First-principles data

compound, symmetry, case, theory, total magnetic moment per atom [Bohr magnetons per atom], expt.
TiCo2Al intermetallic, "P4/mmm, No. 123", cell parameters taken from TiRu2Al, optB88-vdW, 0.28, "unstrained TiCo2Al (Fm-3m): saturation moment per atom 0.1875 μB (5 K, SQUID magnetometry)"
ReCo3 intermetallic, "P6_3/mmc, No. 194", -, PBEsol, 0.12, -
MnCuS2, R-3m, -, HSE06, 0.50, -
MnIrCoPb intermetallic, "F-43m, No. 216", cell parameters taken from MnIrCoGe, LDA (VWN), 1.24, -